According to MS-B86bl, BaLaFe2O6 (space group P4/mmm) has a calculated band gap of 0.00 eV.

Experimentally, AlMn (τ, P4/mmm) has an ordered moment of 1.94 μB (for Mn). According to PBEsol, AlMn (space group P4/mmm, no. 123) (remark: not the ground state) has a density of states within about 0.4 eV of the Fermi level of 1.402 states/eV per atom and a largest spin moment on one atom of 1.613 μB.

At the evGW0@r2SCAN level, GaAl$_{4}$N$_{5}$ (space group I-4, no. 82) shows a calculated smallest direct gap of 5.260 eV.

According to HSE06, α-Mg$_{2}$C$_{3}$ (+2% equibiaxial strain in (001), other strain components zero) has a mean distance to the nearest neighbour of 1.686 Å, a shortest distance from Mg to its first shell of neighbours of 2.226 Å and a longest distance from Mg to its first shell of neighbours of 2.529 Å.

At the r2SCAN+rVV10 level, C$_{2}$GeSi (space group R3m, no. 160) (P = 4 GPa) shows a lattice constant a of 2.871 Å, a lattice constant c of 38.71 Å, a density of 4.497 g/cm³, a mean distance to the nearest neighbour of 1.836 Å, a shortest distance from C to its first shell of neighbours of 1.535 Å and a longest distance from C to its first shell of neighbours of 1.840 Å.

According to HSE06, AgIrS2 (space group P-3m1) (on the lattice of NaIrS2) has a calculated smallest direct gap of 1.619 eV, an elastic constant C11 of 181.0 GPa, an elastic constant C12 of 69.12 GPa, an elastic constant C13 of 66.58 GPa, an elastic constant C33 of 98.95 GPa and an elastic constant C44 of -5.31 GPa.

At the PBEsol level, Cu2Co7Ni (space group P3m1) (at 20 GPa) shows a lattice constant a of 2.401 Å, a lattice constant c of 19.61 Å, a density of 10.15 g/cm³ and a mean distance to the nearest neighbour of 2.364 Å.

At the TASK level, Ba3SSe2 (space group P-3m1) shows a hole mass (harmonic mean over directions) of 0.634 m_e.

According to r²SCAN, Cu2Al3 (space group P-3m1) (+2.4% uniaxial strain along [1-100], other dimensions held) has a mean distance to the nearest neighbour of 2.462 Å, a shortest distance from Al to its first shell of neighbours of 2.448 Å and a longest distance from Al to its first shell of neighbours of 3.005 Å.

At the r²SCAN level, β-cristobalite SiO$_{2}$ (space group I-42d, no. 122) (remark: doubtful: two programs disagree under PBEsol) shows a hole mass (harmonic mean over directions) of 3.230 m_e.

At the PBEsol level, Sc$_{3}$Pt$_{2}$Ag (space group P4/mmm, no. 123) shows a formation energy of -0.92 eV per atom.

At the LDA level, TaMoO$_{5}$ (space group P4/nmm, no. 129) shows a density of states within about 0.4 eV of the Fermi level of 0.354 states/eV per atom.

According to PBEsol, Ba$_{2}$CuInO$_{3}$S (space group P4/nmm, no. 129) ([110]–[001] shear strain: +3%) has an onset of strong absorption (10 per μm) of 2.542 eV, a reflectance at 589 nm of 21.35 %, a refractive index at 589 nm of 2.698, an extinction coefficient at 589 nm of 0.216, a refractive index at 193 nm of 2.585 and an extinction coefficient at 193 nm of 1.686.

When Zn2SiO4 (R-3) is measured, the volume is 12.46 Å³/atom (diffraction). According to PET-MAD-S 1.6 (machine-learned potential), Zn$_{2}$SiO$_{4}$ phase II has a volume of 11.3 Å³ per atom.

At the HSE03 level, TiSiC2 (space group P63mc) (+1.5% uniaxial strain along [11-20]) shows a calculated smallest direct gap of 1.845 eV.

At the PET-OMat-S (machine-learned potential) level, V$_{2}$CrTi (space group P4/mmm, no. 123) shows a bulk modulus of 156 GPa.

At the r2SCAN+SOC level, TcPt3O6 (space group Cmmm) (+3% biaxial strain in the (010) plane) shows a volume of 11.7 Å³ per atom.

According to SCAN, RaMnSeO6 (space group P312) (at 6 GPa) has a magnetic moment of 0.33 μB per atom.

At the r²SCAN level, Pd3Sn7 (space group Im-3m) shows a volume of 22.7 Å³ per atom.

Experimentally, V2O5 (Pmmn) has a volume of 12.80 Å³/atom (292 K, diffraction). According to rev-vdW-DF2, β-V$_{2}$O$_{5}$ has a volume of 11.5 Å³ per atom.

According to MACE-MPA-0 (machine-learned potential), W$_{2}$Ir$_{3}$Ru$_{3}$ (space group P-3m1, no. 164) has a shear modulus (Hill average) of 197.2 GPa, a Young's modulus (Hill average) of 505.0 GPa, an elastic constant C11 of 673.8 GPa, an elastic constant C12 of 232.4 GPa, an elastic constant C13 of 240.3 GPa and an elastic constant C33 of 681.2 GPa.

According to LDA, BrF$_{5}$ (space group Cmc2$_{1}$, no. 36) has an electron effective mass of 2.73 electron masses.

At the HSEsol level, Co2PdSe4 (space group P1) (Cm order) (remark: doubtful: it includes the strain energy of another functional's geometry) shows an energy relative to the C2/m order of 67.55 meV/atom.

At the HSE06 level, Y$_{2}$ZnPtO$_{6}$ (space group C2/m, no. 12) shows a calculated band gap of 3.60 eV.